DFT results

Within PBE+D3(BJ), antimony tritelluride (Sb2Te3) [R-3m] (+1% (0001) biaxial strain, out-of-plane dimension fixed) (remark: without LO-TO splitting) is found to have a top zone-centre optical mode of 164 cm⁻¹. When unstrained Sb2Te3 (rhombohedral, R-3m) is measured, the highest zone-centre phonon is 165 cm⁻¹ (Raman spectroscopy).

Within PET-OMAD-S (machine-learned potential), CaMgZn4As4 [P2/m] (-2.4% (001) biaxial strain) (remark: without LO-TO splitting) is found to have a top zone-centre optical mode of 248 cm⁻¹.

Within MACE-MPA-0+D3(BJ) (machine-learned potential), Ce2TiO6 [P-3m1] (remark: without LO-TO splitting) is found to have a top zone-centre optical mode of 568 cm⁻¹.

Within PBE, GaAl2P2As [Imm2] ([001]–[100] shear strain: +1.5%) (remark: without LO-TO splitting) is found to have a top zone-centre optical mode of 428 cm⁻¹.

Within PBE, a two-dimensional (2D) nanosheet of ZrSSe (remark: without LO-TO splitting) is found to have a top zone-centre optical mode of 311 cm⁻¹.

Within PET-OMAD-S (machine-learned potential), GeSi5 [P3m1] (under 2 GPa pressure) (remark: without LO-TO splitting) is found to have a top zone-centre optical mode of 507 cm⁻¹.

Within Tersoff (force field), 4H-silicon carbide (-1.6% axial strain in the [0001] direction) (remark: without LO-TO splitting) is found to have a top zone-centre optical mode of 1004 cm⁻¹. Measurements on unstrained SiC (3C (zinc blende), F-43m) find a highest zone-centre phonon of 797.5 cm⁻¹ (292 K, FTIR reflectance).

Ge2SnSiO8 [Pmmm] was studied in SevenNet-0 (machine-learned potential) (remark: without LO-TO splitting), where its top zone-centre optical mode equals 866 cm⁻¹.

Within PET-MAD-S 1.6 (machine-learned potential), Mg2SnPCl3 [P4/mmm] (remark: without LO-TO splitting) is found to have a top zone-centre optical mode of 272 cm⁻¹.

InGaAlSb3 [Imm2] (+1% strain along [001], no Poisson relaxation) was studied in PBEsol (remark: without LO-TO splitting), where its top zone-centre optical mode equals 312 cm⁻¹.

Within SevenNet-0 (machine-learned potential), AgNaO [P4/mmm] (remark: without LO-TO splitting) is found to have a top zone-centre optical mode of 527 cm⁻¹.

MnCoNi6 [Pmm2] was studied in PET-OMat-S (machine-learned potential) (remark: without LO-TO splitting), where its top zone-centre optical mode equals 288 cm⁻¹.

Within PBEsol, ordered Hf0.75Zr0.25O2 [P-42m] (+2% (001) biaxial strain, out-of-plane dimension fixed) (remark: without LO-TO splitting) is found to have a top zone-centre optical mode of 685 cm⁻¹.

Within SevenNet-0 (machine-learned potential), ordered SnSr0.5Ca0.5Ti2O6 [I4/mmm] (remark: without LO-TO splitting) is found to have a top zone-centre optical mode of 768 cm⁻¹.

Cs2PbZnBr6 [Pmm2] was studied in PET-OMat-S (machine-learned potential) (remark: without LO-TO splitting), where its top zone-centre optical mode equals 231 cm⁻¹.

Within GFN1-xTB (tight binding), B2NP [Cmm2] (under 4.5 GPa pressure) (remark: without LO-TO splitting) is found to have a top zone-centre optical mode of 1211 cm⁻¹.

TiWC [P3m1] (at 10 GPa) was studied in PET-MAD-S 1.6 (machine-learned potential) (remark: without LO-TO splitting), where its top zone-centre optical mode equals 699 cm⁻¹.

In5Al2N5Sb2 [R3m] was studied in PET-OMat-S (machine-learned potential) (remark: without LO-TO splitting), where its top zone-centre optical mode equals 728 cm⁻¹.

PtCo2Al6 [Immm] was studied in PET-OMat-S (machine-learned potential) (remark: without LO-TO splitting), where its top zone-centre optical mode equals 333 cm⁻¹.

Within PBEsol, BaAg5 [P6/mmm] (remark: without LO-TO splitting) is found to have a top zone-centre optical mode of 170 cm⁻¹.

Within r2SCAN, Cd3Se2Te [P3m1] (+3% (0001) biaxial strain) (remark: without LO-TO splitting) is found to have a top zone-centre optical mode of 184 cm⁻¹.

ordered Ge0.5Sn0.5O2 [Cmmm] (+3% strain along [010], no Poisson relaxation) was studied in PBEsol (remark: without LO-TO splitting), where its top zone-centre optical mode equals 742 cm⁻¹.

TeP2 [P6_3/mmc] was studied in PET-OMAD-S (machine-learned potential) (remark: doubtful: it relaxed to a cell whose proportions differ from the given one's by over 8%; without LO-TO splitting), where its top zone-centre optical mode equals 474 cm⁻¹.

Cd2ZnS2Se [I-4m2] (+1% biaxial strain in the (001) plane, other dimensions held) was studied in PET-OMat-S (machine-learned potential) (remark: without LO-TO splitting), where its top zone-centre optical mode equals 272 cm⁻¹.